{"formula": "MgSnSi₂O₆", "sg": "R3", "case": "R3 configuration, 100% heteroatomic pairs", "xc": "r2SCAN+rVV10", "lattice parameter a [angstrom]": 4.726, "cell parameter along the c axis [angstrom]": 19.86, "density ρ [g/cm³]": 3.828, "mean nearest-neighbour (NN) spacing [angstrom]": 1.821}
{"formula": "MnAl (manganese aluminum)", "sg": "Pm-3m", "xc": "r²SCAN", "lattice parameter a [angstrom]": 3.036, "density ρ [g/cm³]": 4.860, "mean nearest-neighbour (NN) spacing [angstrom]": 2.630, "experimental value": "a = 2.98 Å (CsCl type); MnAl (τ (L1_0), P4/mmm): density 5.2 g/cm³"}
{"formula": "IrRh₂Pt₁₂", "sg": "I4/m", "case": "at p = 20 GPa", "xc": "r²SCAN", "lattice parameter a [angstrom]": 6.080, "cell parameter along the c axis [angstrom]": 11.50, "density ρ [g/cm³]": 21.40, "mean nearest-neighbour (NN) spacing [angstrom]": 2.705, "shortest Pt nearest-neighbour distance [angstrom]": 2.703, "largest Pt–ligand distance in the first coordination shell [angstrom]": 2.755}
{"formula": "VRu₃", "sg": "Pm-3m", "xc": "r²SCAN", "lattice parameter a [angstrom]": 3.775, "density ρ [g/cm³]": 10.93, "mean nearest-neighbour (NN) spacing [angstrom]": 2.669}
{"formula": "TlSbTe2", "sg": "R-3m", "case": "at 4.5 GPa", "xc": "r²SCAN", "lattice parameter a [angstrom]": 4.346, "cell parameter along the c axis [angstrom]": 22.53, "density ρ [g/cm³]": 7.857, "mean nearest-neighbour (NN) spacing [angstrom]": 3.087, "shortest Te nearest-neighbour distance [angstrom]": 3.038, "largest Te–ligand distance in the first coordination shell [angstrom]": 3.235, "experimental value": "TlSbTe2 (F5_1, R-3m) at ambient pressure: a = 4.439, c = 23.2 Å; TlSbTe2 (R-3m) at ambient pressure: density 7.34 g/cm³ (X-ray density)"}
{"formula": "Co₂PtNi₃", "sg": "P3m1", "case": "(0001) in-plane biaxial strain of -1.2%", "xc": "GGA-PBEsol", "lattice parameter a [angstrom]": 2.524, "cell parameter along the c axis [angstrom]": 12.26, "density ρ [g/cm³]": 12.01, "mean nearest-neighbour (NN) spacing [angstrom]": 2.454, "shortest Pt nearest-neighbour distance [angstrom]": 2.524, "largest Pt–ligand distance in the first coordination shell [angstrom]": 2.646}
{"formula": "Mn₂SeTe", "sg": "Pmmn", "xc": "r²SCAN", "remark": "not the ground state", "lattice parameter a [angstrom]": 3.992, "lattice constant b [angstrom]": 5.707, "cell parameter along the c axis [angstrom]": 8.038, "density ρ [g/cm³]": 5.738, "mean nearest-neighbour (NN) spacing [angstrom]": 2.760, "shortest Mn nearest-neighbour distance [angstrom]": 2.715}
{"formula": "HgO (mercury monoxide)", "sg": "I4/mmm", "xc": "GGA-PBEsol", "lattice parameter a [angstrom]": 3.429, "density ρ [g/cm³]": 12.74, "experimental value": "HgO (montroydite, orthorhombic, Pnma): density 11.14 g/cm³"}
{"formula": "NbWMoS₆", "sg": "P3m1", "case": "uniaxial [11-20] strain of -3%", "xc": "r2SCAN+D3(BJ)", "lattice parameter a [angstrom]": 3.221, "cell parameter along the c axis [angstrom]": 18.32, "density ρ [g/cm³]": 5.815, "mean nearest-neighbour (NN) spacing [angstrom]": 2.409, "shortest S nearest-neighbour distance [angstrom]": 2.394, "largest S–ligand distance in the first coordination shell [angstrom]": 2.451}
{"formula": "Al₃SiCP₂N", "sg": "Pm", "case": "Pm configuration, 62% heteroatomic pairs", "xc": "HSE", "lattice parameter a [angstrom]": 5.688, "lattice constant b [angstrom]": 3.376, "cell parameter along the c axis [angstrom]": 6.067, "density ρ [g/cm³]": 2.808, "mean nearest-neighbour (NN) spacing [angstrom]": 2.011}
{"formula": "Hg₂Cd₃S₄Te", "sg": "R3m", "case": "(10-10) in-plane biaxial strain of +2.25%", "xc": "r²SCAN", "lattice parameter a [angstrom]": 4.207, "cell parameter along the c axis [angstrom]": 53.52, "density ρ [g/cm³]": 5.903, "mean nearest-neighbour (NN) spacing [angstrom]": 2.595, "shortest Hg nearest-neighbour distance [angstrom]": 2.560, "largest Hg–ligand distance in the first coordination shell [angstrom]": 2.867}
{"formula": "Nb₃WMo₃", "sg": "Fmm2", "case": "uniaxial [010] strain of -0.75%", "xc": "r²SCAN", "lattice parameter a [angstrom]": 3.209, "lattice constant b [angstrom]": 4.506, "cell parameter along the c axis [angstrom]": 32.08, "density ρ [g/cm³]": 10.75, "mean nearest-neighbour (NN) spacing [angstrom]": 2.743, "shortest Nb nearest-neighbour distance [angstrom]": 2.766}
{"formula": "Sc₃Rh₄CoC₂", "sg": "P4/mbm", "xc": "GGA-PBE", "lattice parameter a [angstrom]": 9.312, "cell parameter along the c axis [angstrom]": 3.079}
{"formula": "Ca₆SnSiO₂", "sg": "Fm-3m", "xc": "HSE", "lattice parameter a [angstrom]": 6.747, "cell parameter along the c axis [angstrom]": 9.543, "density ρ [g/cm³]": 3.205, "mean nearest-neighbour (NN) spacing [angstrom]": 2.583}
{"formula": "Co₅Ni", "sg": "Cmmm", "xc": "r²SCAN", "lattice parameter a [angstrom]": 3.510, "lattice constant b [angstrom]": 10.48, "cell parameter along the c axis [angstrom]": 3.514, "density ρ [g/cm³]": 9.080, "mean nearest-neighbour (NN) spacing [angstrom]": 2.474, "shortest Co nearest-neighbour distance [angstrom]": 2.474}
{"formula": "La₃YLu₂O₉", "sg": "P3m1", "xc": "r²SCAN", "lattice parameter a [angstrom]": 3.779, "cell parameter along the c axis [angstrom]": 17.83, "density ρ [g/cm³]": 7.527, "mean nearest-neighbour (NN) spacing [angstrom]": 2.320, "shortest Lu nearest-neighbour distance [angstrom]": 2.171, "largest Lu–ligand distance in the first coordination shell [angstrom]": 2.231}
{"formula": "Ti₂WPt₃", "sg": "P3m1", "xc": "GGA-PBEsol", "lattice parameter a [angstrom]": 2.798, "cell parameter along the c axis [angstrom]": 13.51, "density ρ [g/cm³]": 15.68, "mean nearest-neighbour (NN) spacing [angstrom]": 2.698, "shortest Ti nearest-neighbour distance [angstrom]": 2.663, "largest Ti–ligand distance in the first coordination shell [angstrom]": 2.869}
{"formula": "Na₃VTe₄", "sg": "R3m", "xc": "GGA-PBEsol", "lattice parameter a [angstrom]": 11.00, "cell parameter along the c axis [angstrom]": 6.712, "density ρ [g/cm³]": 4.466, "mean nearest-neighbour (NN) spacing [angstrom]": 2.760, "shortest V nearest-neighbour distance [angstrom]": 2.507, "largest V–ligand distance in the first coordination shell [angstrom]": 2.510}
{"formula": "BaSrZr₂O₆", "sg": "Amm2", "xc": "GGA-PBEsol", "lattice parameter a [angstrom]": 8.309, "lattice constant b [angstrom]": 5.877, "cell parameter along the c axis [angstrom]": 5.894, "density ρ [g/cm³]": 5.808, "mean nearest-neighbour (NN) spacing [angstrom]": 2.208, "shortest Ba nearest-neighbour distance [angstrom]": 2.882}
{"formula": "Sc₃CoAg₂", "sg": "P4/mmm", "case": "(001) in-plane biaxial strain of +2.25%", "xc": "GGA-PBEsol", "lattice parameter a [angstrom]": 3.255, "cell parameter along the c axis [angstrom]": 10.19, "density ρ [g/cm³]": 6.299, "mean nearest-neighbour (NN) spacing [angstrom]": 2.829, "shortest Co nearest-neighbour distance [angstrom]": 2.734, "largest Co–ligand distance in the first coordination shell [angstrom]": 2.734}
{"formula": "BaCrO4", "sg": "Pnma", "xc": "r²SCAN", "lattice parameter a [angstrom]": 9.134, "lattice constant b [angstrom]": 5.529, "cell parameter along the c axis [angstrom]": 7.347, "density ρ [g/cm³]": 4.535, "mean nearest-neighbour (NN) spacing [angstrom]": 1.833, "experimental value": "a = 9.103, b = 5.526, c = 7.337 Å (diffraction, on the paper's own axes), density 4.498 g/cm³ (293 K)"}
{"formula": "V₂Cu₃Ni₃", "sg": "Pmmm", "case": "uniaxial [010] strain of +1.2%", "xc": "GGA-PBEsol", "lattice parameter a [angstrom]": 3.431, "lattice constant b [angstrom]": 3.643, "cell parameter along the c axis [angstrom]": 7.412, "density ρ [g/cm³]": 8.399, "mean nearest-neighbour (NN) spacing [angstrom]": 2.497, "shortest Cu nearest-neighbour distance [angstrom]": 2.502}
{"formula": "Ta₃Cr₅", "sg": "Cmmm", "case": "uniaxial [010] strain of +3%", "xc": "r²SCAN", "lattice parameter a [angstrom]": 6.031, "lattice constant b [angstrom]": 8.856, "cell parameter along the c axis [angstrom]": 4.178, "density ρ [g/cm³]": 11.95, "mean nearest-neighbour (NN) spacing [angstrom]": 2.567, "shortest Cr nearest-neighbour distance [angstrom]": 2.540}
{"formula": "BaAl₂Ga₂O₇", "sg": "P6₃/m", "case": "at p = 3 GPa", "xc": "HSE", "lattice parameter a [angstrom]": 4.983, "cell parameter along the c axis [angstrom]": 13.37, "density ρ [g/cm³]": 5.112, "mean nearest-neighbour (NN) spacing [angstrom]": 1.877, "shortest Ba nearest-neighbour distance [angstrom]": 2.760, "largest Ba–ligand distance in the first coordination shell [angstrom]": 2.877}
{"formula": "MgCN2", "sg": "R-3m", "xc": "HSE", "lattice parameter a [angstrom]": 3.275, "cell parameter along the c axis [angstrom]": 14.09, "density ρ [g/cm³]": 2.448, "mean nearest-neighbour (NN) spacing [angstrom]": 1.465, "shortest Mg nearest-neighbour distance [angstrom]": 2.203, "largest Mg–ligand distance in the first coordination shell [angstrom]": 2.203, "experimental value": "a = 3.273, c = 14.128 Å (powder X-ray diffraction)"}
{"formula": "Mg₄HgTe₅", "sg": "R-3m", "case": "at p = 4 GPa", "xc": "r²SCAN", "lattice parameter a [angstrom]": 4.129, "cell parameter along the c axis [angstrom]": 50.97, "density ρ [g/cm³]": 6.194, "mean nearest-neighbour (NN) spacing [angstrom]": 2.919, "shortest Hg nearest-neighbour distance [angstrom]": 2.994, "largest Hg–ligand distance in the first coordination shell [angstrom]": 2.994}
{"formula": "NbWRe₂Te₈", "sg": "Pmm2", "xc": "r2SCAN+rVV10", "lattice parameter a [angstrom]": 3.494, "lattice constant b [angstrom]": 14.13, "cell parameter along the c axis [angstrom]": 6.281, "density ρ [g/cm³]": 8.943, "mean nearest-neighbour (NN) spacing [angstrom]": 2.708}
{"formula": "Co₂PdFe₄", "sg": "I4mm", "case": "(110) in-plane biaxial strain of -1.6%", "xc": "r²SCAN", "lattice parameter a [angstrom]": 2.843, "cell parameter along the c axis [angstrom]": 20.54, "density ρ [g/cm³]": 8.960, "mean nearest-neighbour (NN) spacing [angstrom]": 2.426, "shortest Fe nearest-neighbour distance [angstrom]": 2.376, "largest Fe–ligand distance in the first coordination shell [angstrom]": 2.855}
{"formula": "NbAu5", "sg": "Cmmm", "case": "-1% biaxial strain in the (001) plane", "xc": "r²SCAN", "lattice parameter a [angstrom]": 4.350, "lattice constant b [angstrom]": 11.86, "cell parameter along the c axis [angstrom]": 4.089, "density ρ [g/cm³]": 16.97, "mean nearest-neighbour (NN) spacing [angstrom]": 2.818, "shortest Nb nearest-neighbour distance [angstrom]": 2.818}
{"formula": "Sr2NiI", "sg": "P21/m", "xc": "GGA-PBEsol", "lattice parameter a [angstrom]": 6.554, "lattice constant b [angstrom]": 4.220, "cell parameter along the c axis [angstrom]": 9.305, "density ρ [g/cm³]": 4.732, "mean nearest-neighbour (NN) spacing [angstrom]": 2.951, "angle β between the conventional lattice vectors a and c [degrees]": 100.2}
{"formula": "LaFeSe₃", "sg": "Pnma", "case": "FM spin arrangement", "xc": "r²SCAN", "lattice parameter a [angstrom]": 7.600, "lattice constant b [angstrom]": 9.610, "cell parameter along the c axis [angstrom]": 6.520, "density ρ [g/cm³]": 6.021, "mean nearest-neighbour (NN) spacing [angstrom]": 2.592}
{"formula": "Ca₂LaPt₂PdGa₃", "sg": "Amm2", "case": "at p = 3 GPa", "xc": "r²SCAN", "remark": "doubtful: the k-mesh, or the interpolation on it, may be too coarse", "lattice parameter a [angstrom]": 4.090, "lattice constant b [angstrom]": 12.33, "cell parameter along the c axis [angstrom]": 7.075}